formula	symmetry	system	functional	average volume per atom [Å3/atom]	measured
TeMoO6	P4/mbm	pressurized to 5 GPa	r2SCAN meta-GGA	12.4	-
SiO2	C2	-	PBE+D3(BJ)	17.0	SiO2 (P3221): volume 13.03 Å³/atom (diffraction)
Al2BN3	P63mc	pressurized to 8 GPa	PET-MAD-S 1.6 (machine-learned potential)	8.7	-
Ag2CuSn	P3m1	at 5 GPa	PET-MAD-S 1.6 (machine-learned potential)	17.1	-
w-InN	-	-	DFT (PBEsol)	15.4	volume 15.39 Å³/atom (diffraction)
NbNiAl2	I-4m2	-1% uniaxial strain along [100]	MACE-MPA-0 (machine-learned potential)	14.9	-
RbAlBr4	P21/c	-	DFT (PBEsol)	30.6	-
ZnGa2S4	I-42m	-	r²SCAN+D3(BJ)	20.3	-
Ni2Ga4O9	Pbam	-	PBE+U	13.2	-
Zr3SnO8	Pm-3m	-	MACE-MPA-0 (machine-learned potential)	11.4	-
Ga4B3P7	Cm	-	PET-OMAD-S (machine-learned potential)	15.9	-
La2ZnTi3O10	I-4m2	+0.8% biaxial strain in the (110) plane	DFT (PBE)	12.8	-